DFT results

Task: estimate the r²SCAN result for rorisite (CaClF) (absolute temperature 300 K).
Answer: lattice contribution to the thermal conductivity 3.6 W/m-K, isotope-pure lattice thermal conductivity (LTC) 3.7 W/m-K, lattice thermal conductivity at a grain size of 100 nm 3.2 W/m-K, lattice component of thermal diffusivity 1.7 mm²/s, volumetric heat capacity at constant volume 2.20 MJ/(m³ K) and heat-capacity-weighted phonon–phonon linewidth in per cent of frequency 2.7

Task: estimate the r²SCAN result for Ba3Er2Cu2PtO10 in #12 (absolute temperature 600 K).
Answer: lattice contribution to the thermal conductivity 2.1 W/m-K, isotope-pure lattice thermal conductivity (LTC) 2.1 W/m-K, lattice thermal conductivity at a grain size of 100 nm 1.7 W/m-K, lattice component of thermal diffusivity 0.76 mm²/s, volumetric heat capacity at constant volume 2.77 MJ/(m³ K) and heat-capacity-weighted phonon–phonon linewidth in per cent of frequency 4.9

Q: What does r2SCAN+rVV10 give for CsMgCl3 in P63/mmc (at 300 K)?
A: The lattice contribution to the thermal conductivity is 1.8 W/m-K, the isotope-pure lattice thermal conductivity (LTC) is 1.8 W/m-K, the lattice thermal conductivity at a grain size of 100 nm is 1.6 W/m-K, the lattice component of thermal diffusivity is 1.3 mm²/s, the volumetric heat capacity at constant volume is 1.42 MJ/(m³ K) and the heat-capacity-weighted phonon–phonon linewidth in per cent of frequency is 4.4.

Q: What does r2SCAN+rVV10 give for MnMoSe4 in #187 (absolute temperature 600 K)?
A: The lattice thermal conductivity along the a axis is 20 W/m-K, the κ_L,b is 20 W/m-K and the κ_L,c is 1.1 W/m-K.

Task: estimate the r2SCAN+U result for CoPt2O6 in #162 (absolute temperature 300 K) (remark: metallic, and in good metals electrons carry most of the heat; the lattice part leaves out scattering by electrons, so may be too high).
Answer: lattice thermal conductivity along the a axis 26 W/m-K, κ_L,b 26 W/m-K and κ_L,c 9.5 W/m-K

Task: estimate the r2SCAN+U result for Mg3Fe2O7 in #36 (absolute temperature 600 K).
Answer: lattice contribution to the thermal conductivity 2.4 W/m-K, isotope-pure lattice thermal conductivity (LTC) 2.4 W/m-K, lattice thermal conductivity at a grain size of 100 nm 2.2 W/m-K, lattice component of thermal diffusivity 0.61 mm²/s, volumetric heat capacity at constant volume 3.94 MJ/(m³ K) and heat-capacity-weighted phonon–phonon linewidth in per cent of frequency 5.7

Q: What does r2SCAN+rVV10 give for InGeSe3 in #162 (absolute temperature 300 K)?
A: The lattice thermal conductivity along the a axis is 4.5 W/m-K, the κ_L,b is 4.5 W/m-K and the κ_L,c is 1.3 W/m-K.

Q: What does r2SCAN+rVV10 give for Ba3AlS4Br in #62 (absolute temperature 600 K)?
A: The lattice contribution to the thermal conductivity is 0.54 W/m-K, the isotope-pure lattice thermal conductivity (LTC) is 0.54 W/m-K, the lattice thermal conductivity at a grain size of 100 nm is 0.49 W/m-K, the lattice component of thermal diffusivity is 0.37 mm²/s, the volumetric heat capacity at constant volume is 1.45 MJ/(m³ K) and the heat-capacity-weighted phonon–phonon linewidth in per cent of frequency is 8.0.

Task: estimate the r²SCAN result for tetragonal spinel Cu2GeO4 (absolute temperature 300 K).
Answer: lattice contribution to the thermal conductivity 20 W/m-K, isotope-pure lattice thermal conductivity (LTC) 20 W/m-K, lattice thermal conductivity at a grain size of 100 nm 11 W/m-K, lattice component of thermal diffusivity 6.9 mm²/s, volumetric heat capacity at constant volume 2.90 MJ/(m³ K) and heat-capacity-weighted phonon–phonon linewidth in per cent of frequency 1.0

Task: estimate the r²SCAN result for Sr3GdRhO6 in #167 (absolute temperature 600 K).
Answer: lattice contribution to the thermal conductivity 2.6 W/m-K, isotope-pure lattice thermal conductivity (LTC) 2.6 W/m-K, lattice thermal conductivity at a grain size of 100 nm 2.2 W/m-K, lattice component of thermal diffusivity 0.94 mm²/s, volumetric heat capacity at constant volume 2.75 MJ/(m³ K) and heat-capacity-weighted phonon–phonon linewidth in per cent of frequency 4.2

Q: What does r2SCAN+U give for perovskite TbMnO3 (absolute temperature 300 K)?
A: The lattice contribution to the thermal conductivity is 6.0 W/m-K, the isotope-pure lattice thermal conductivity (LTC) is 6.0 W/m-K, the lattice thermal conductivity at a grain size of 100 nm is 4.1 W/m-K, the lattice component of thermal diffusivity is 2.1 mm²/s, the volumetric heat capacity at constant volume is 2.87 MJ/(m³ K) and the heat-capacity-weighted phonon–phonon linewidth in per cent of frequency is 1.9.

Task: estimate the r²SCAN result for Y2HfS5 in Pnma (at 600 K).
Answer: lattice thermal conductivity along the a axis 1.5 W/m-K, κ_L,b 2.0 W/m-K and κ_L,c 1.8 W/m-K

Q: What does r²SCAN give for YbMoO4Cl in #2 (absolute temperature 300 K)?
A: The lattice contribution to the thermal conductivity is 2.6 W/m-K, the isotope-pure lattice thermal conductivity (LTC) is 2.6 W/m-K, the lattice thermal conductivity at a grain size of 100 nm is 2.0 W/m-K, the lattice component of thermal diffusivity is 1.3 mm²/s, the volumetric heat capacity at constant volume is 1.94 MJ/(m³ K) and the heat-capacity-weighted phonon–phonon linewidth in per cent of frequency is 2.9.

Task: estimate the r²SCAN result for CrB-type YGe in #63 (absolute temperature 600 K) (remark: metallic, and in good metals electrons carry most of the heat; by r2SCAN, their part is 26 W/(m K) at 300 K; the lattice part leaves out scattering by electrons, so may be too high).
Answer: lattice thermal conductivity along the a axis 8.5 W/m-K, κ_L,b 4.2 W/m-K and κ_L,c 7.9 W/m-K

Task: estimate the r2SCAN+U result for V3Si2O8 in #7 (absolute temperature 300 K).
Answer: lattice thermal conductivity along the a axis 15 W/m-K, κ_L,b 15 W/m-K and κ_L,c 15 W/m-K

Q: What does r2SCAN+rVV10 give for Sc2TeS2 in #71 (absolute temperature 600 K)?
A: The lattice contribution to the thermal conductivity is 2.9 W/m-K, the isotope-pure lattice thermal conductivity (LTC) is 2.9 W/m-K, the lattice thermal conductivity at a grain size of 100 nm is 2.2 W/m-K, the lattice component of thermal diffusivity is 1.8 mm²/s, the volumetric heat capacity at constant volume is 1.63 MJ/(m³ K) and the heat-capacity-weighted phonon–phonon linewidth in per cent of frequency is 7.6.

Task: estimate the r2SCAN+U result for CrMoO3 in R-3 (at 600 K).
Answer: lattice contribution to the thermal conductivity 15 W/m-K, isotope-pure lattice thermal conductivity (LTC) 15 W/m-K, lattice thermal conductivity at a grain size of 100 nm 8.5 W/m-K, lattice component of thermal diffusivity 4.1 mm²/s, volumetric heat capacity at constant volume 3.52 MJ/(m³ K) and heat-capacity-weighted phonon–phonon linewidth in per cent of frequency 1.5

Q: What does r²SCAN give for Sr3Lu4O9 in #146 (absolute temperature 600 K)?
A: The lattice contribution to the thermal conductivity is 2.2 W/m-K, the isotope-pure lattice thermal conductivity (LTC) is 2.2 W/m-K, the lattice thermal conductivity at a grain size of 100 nm is 1.8 W/m-K, the lattice component of thermal diffusivity is 0.87 mm²/s, the volumetric heat capacity at constant volume is 2.58 MJ/(m³ K) and the heat-capacity-weighted phonon–phonon linewidth in per cent of frequency is 7.1.

Q: What does r2SCAN+rVV10 give for CsGdTe4 in P4/nbm (at 300 K)?
A: The lattice thermal conductivity along the a axis is 1.4 W/m-K, the κ_L,b is 1.4 W/m-K and the κ_L,c is 0.62 W/m-K.

Task: estimate the r²SCAN result for Ba3ZnSb2O9 in #194 (absolute temperature 300 K).
Answer: lattice contribution to the thermal conductivity 1.9 W/m-K, isotope-pure lattice thermal conductivity (LTC) 1.9 W/m-K, lattice thermal conductivity at a grain size of 100 nm 1.8 W/m-K, lattice component of thermal diffusivity 0.82 mm²/s, volumetric heat capacity at constant volume 2.36 MJ/(m³ K) and heat-capacity-weighted phonon–phonon linewidth in per cent of frequency 3.3

Q: What does r²SCAN give for ZnIn2SnP4 in #121 (absolute temperature 600 K)?
A: The lattice thermal conductivity along the a axis is 15 W/m-K, the κ_L,b is 15 W/m-K and the κ_L,c is 16 W/m-K.

Task: estimate the r²SCAN result for CaLuO(BO3) in #62 (absolute temperature 600 K).
Answer: lattice thermal conductivity along the a axis 1.1 W/m-K, κ_L,b 2.2 W/m-K and κ_L,c 1.7 W/m-K

Q: What does r2SCAN+rVV10 give for BaGe2As2 in #105 (absolute temperature 600 K)?
A: The lattice contribution to the thermal conductivity is 0.90 W/m-K, the isotope-pure lattice thermal conductivity (LTC) is 0.90 W/m-K, the lattice thermal conductivity at a grain size of 100 nm is 0.66 W/m-K, the lattice component of thermal diffusivity is 0.58 mm²/s, the volumetric heat capacity at constant volume is 1.54 MJ/(m³ K) and the heat-capacity-weighted phonon–phonon linewidth in per cent of frequency is 3.3.

Task: estimate the r2SCAN+rVV10 result for P2Se in #11 (absolute temperature 300 K).
Answer: lattice thermal conductivity along the a axis 4.8 W/m-K, κ_L,b 20 W/m-K and κ_L,c 1.9 W/m-K

Task: estimate the r²SCAN result for NaBa4Sb3O12 in Im-3m (at 600 K).
Answer: lattice contribution to the thermal conductivity 1.9 W/m-K, isotope-pure lattice thermal conductivity (LTC) 1.9 W/m-K, lattice thermal conductivity at a grain size of 100 nm 1.7 W/m-K, lattice component of thermal diffusivity 0.70 mm²/s, volumetric heat capacity at constant volume 2.73 MJ/(m³ K) and heat-capacity-weighted phonon–phonon linewidth in per cent of frequency 6.1

Q: What does r²SCAN give for BaNd2PdO5 in #127 (absolute temperature 300 K)?
A: The lattice thermal conductivity along the a axis is 3.0 W/m-K, the κ_L,b is 3.0 W/m-K and the κ_L,c is 3.2 W/m-K.

Task: estimate the r²SCAN result for Ca9Sn3N2 in #164 (absolute temperature 600 K) (remark: metallic, and in good metals electrons carry most of the heat; the lattice part leaves out scattering by electrons, so may be too high).
Answer: lattice thermal conductivity along the a axis 1.6 W/m-K, κ_L,b 1.6 W/m-K and κ_L,c 1.5 W/m-K

Task: estimate the r²SCAN result for CuV3O8 in P-1 (at 300 K).
Answer: lattice thermal conductivity along the a axis 8.0 W/m-K, κ_L,b 6.6 W/m-K and κ_L,c 5.4 W/m-K

Q: What does r²SCAN give for SrSc2O4 in #227 (absolute temperature 300 K)?
A: The lattice contribution to the thermal conductivity is 7.7 W/m-K, the isotope-pure lattice thermal conductivity (LTC) is 7.7 W/m-K, the lattice thermal conductivity at a grain size of 100 nm is 5.5 W/m-K, the lattice component of thermal diffusivity is 3.3 mm²/s, the volumetric heat capacity at constant volume is 2.34 MJ/(m³ K) and the heat-capacity-weighted phonon–phonon linewidth in per cent of frequency is 2.9.

Q: What does r2SCAN+rVV10 give for CdGaSbTe in #160 (absolute temperature 300 K)?
A: The lattice contribution to the thermal conductivity is 6.9 W/m-K, the isotope-pure lattice thermal conductivity (LTC) is 7.0 W/m-K, the lattice thermal conductivity at a grain size of 100 nm is 3.9 W/m-K, the lattice component of thermal diffusivity is 5.4 mm²/s, the volumetric heat capacity at constant volume is 1.28 MJ/(m³ K) and the heat-capacity-weighted phonon–phonon linewidth in per cent of frequency is 1.3.

Q: What does r²SCAN give for tetragonal scheelite BiVO4 (absolute temperature 300 K)?
A: The lattice thermal conductivity along the a axis is 1.8 W/m-K, the κ_L,b is 1.8 W/m-K and the κ_L,c is 1.4 W/m-K.
Measurements on BiVO4 (C2/c) find a thermal conductivity of 1.74 W/(m K) (polycrystal, 96% dense, 295 K, laser flash diffusivity with DSC heat capacity).

Task: estimate the r²SCAN result for Zn3BeS4 in #160 (absolute temperature 300 K).
Answer: lattice contribution to the thermal conductivity 18 W/m-K, isotope-pure lattice thermal conductivity (LTC) 20 W/m-K, lattice thermal conductivity at a grain size of 100 nm 8.2 W/m-K, lattice component of thermal diffusivity 9.3 mm²/s, volumetric heat capacity at constant volume 1.97 MJ/(m³ K) and heat-capacity-weighted phonon–phonon linewidth in per cent of frequency 1.2